Simulation summary

Calculations on Ge2Bi2Se5 [Cm] with GGA-PBEsol yield a volume per atom of 26.4 Å³ per atom.
With SevenNet-l3i5 (machine-learned potential), we obtain for Al3CuPt2 [P4/mmm] a volume per atom of 14.3 Å³ per atom.
With r2SCAN meta-GGA, we obtain for Zn3CoF8 [C2/m] a volume per atom of 11.6 Å³ per atom.
Experiment gives Cs2P3 (Fmmm) a volume of 35.29 Å³/atom (diffraction). With PET-OMat-S (machine-learned potential), we obtain for Cs2P3 [Fmmm] a volume per atom of 37.6 Å³ per atom.